[DFT (PBE)] cubic AuSn3 [Fm-3m]: lowest optical phonon at the zone centre (negative if imaginary) = 42.65 cm⁻¹
[PBE+U] orthorhombic CoCrF5 [Cmcm]: formation energy = -2.69 eV/atom
[DFT (PBEsol)] Hf2NTe [Pmm2]: computed band gap = 0.00 eV
[DFT (PBE)] rutile TiO2 [P42/mnm]: lattice constant a = 4.647 Å, lattice constant c = 2.968 Å, density = 4.139 g/cm³, mean distance to the nearest neighbour = 1.960 Å; vs expt.: a = 4.601, c = 2.963 Å (rutile, powder, XRD Rietveld refinement), density = 4.26 g/cm³ (rutile, white pigment)
[HSE03] monoclinic ordered Hf0.5Zr0.5Se2 [Pc]: computed smallest direct gap = 1.239 eV
[SevenNet-l3i5 (machine-learned potential)] cubic MnZn [Pm-3m] (remark: not the ground state): volume = 13.5 Å³/atom; vs expt.: volume = 14.47 Å³/atom (diffraction)
[DFT (PBEsol)] monoclinic ordered Hf0.25Ti0.75O2 [C2/m], (100) biaxial strain, ε∥ = +2%, ε⊥ = 0: mean distance to the nearest neighbour = 1.984 Å, shortest distance from Ti to its first shell of neighbours = 1.962 Å, longest distance from Ti to its first shell of neighbours = 2.044 Å
[PBE+D3(BJ)] CsBiO2 [R-3m]: bulk modulus = 69 GPa
[DFT (PBEsol)] orthorhombic Li2MnF4 [Cmmm] (remark: without LO-TO splitting): highest zone-center phonon frequency = 511 cm-1
[r2SCAN meta-GGA] wurtzite ZnTe: hole mass (harmonic mean over directions) = 0.284 m_e; vs expt.: ZnTe (F-43m): hole mass = 0.6 m_e (300 K)
[DFT (PBEsol)] cubic K4SnS4 [P-43m]: formation energy = -0.96 eV/atom
[r2SCAN meta-GGA] orthorhombic ordered Sn0.125Si0.375Ge0.5 [Pmm2], -3% isotropic strain within the (001) plane: longest distance from Sn to its first shell of neighbours = 2.583 Å, strain normal to the (001) plane = 2.196 %
[DFT (PBEsol)] rock-salt GeS [Fm-3m], external pressure of 2 GPa: lattice constant a = 5.284 Å, density = 4.714 g/cm³, mean distance to the nearest neighbour = 2.642 Å, mean distance from the S site to its 6 nearest neighbours = 2.642 Å; vs expt.: GeS (amorphous) at ambient pressure: density = 3.31 g/cm³ (freshly precipitated powder)
[optB88-vdW] rock-salt CaS [Fm-3m], -1.5% biaxial strain in the (001) plane: computed band gap = 2.29 eV; vs expt.: unstrained CaS (Fm-3m): band gap = 4.43 eV
[MACE-MPA-0+D3(BJ) (machine-learned potential)] monoclinic Ta3SbO10 [Pm]: volume = 14.1 Å³/atom
[PBE+D3(BJ)] RuCoBr6 [P-31m]: density = 5.139 g/cm³, mean distance to the nearest neighbour = 2.425 Å, lattice constant a = 6.371 Å, lattice constant c = 5.878 Å, mean distance from the Co site to its 6 nearest neighbours = 2.415 Å
[HSE06@PBE] alpha-Zr2N2S, -1.2% isotropic strain within the (11-20) plane: computed smallest direct gap = 2.777 eV
[HSE06@PBE] tetragonal ordered MgSn0.5Si0.5N2 [I-4], +1.5% [100] uniaxial strain, lateral dimensions fixed: computed smallest direct gap = 3.710 eV
[optB88-vdW] trigonal TaWSSe3 [P3m1]: density of states within about 0.2 eV of the Fermi level = 0.436 states/eV per atom
[DFT (PBEsol)] tetragonal ZrGeO4 [I-4m2], external pressure of 6 GPa: computed band gap = 3.27 eV
[EAM (force field)] orthorhombic FeCoPtNi [Pmmm]: volume = 11.7 Å³/atom
[DFT (PBE)] tetragonal IrO2 [P42/mnm], -2.4% uniaxial strain parallel to [100]: volume = 10.9 Å³/atom; vs expt.: unstrained IrO2 (P42/mnm): volume = 10.68 Å³/atom (diffraction)
[HSE06 hybrid DFT] orthorhombic In2AlAs2Sb [Imm2]: computed smallest direct gap = 0.599 eV
[PET-OMat-S (machine-learned potential)] trigonal ZrW5N6 [P-31m]: volume = 10.5 Å³/atom